CaMg2Bi2 (P-3m1): theory against experiment

Lattice thermal conductivity at 300 K. In the lab it is 2.9 W/(m K) (thermal conductivity, polycrystal, 302 K, less the electrons' part). Calculations give 3.81 W/(m K) with Boltzmann equation in PET-MAD, on a structure that the potential relaxed and DFT didn't, by the Boltzmann equation in a learned potential.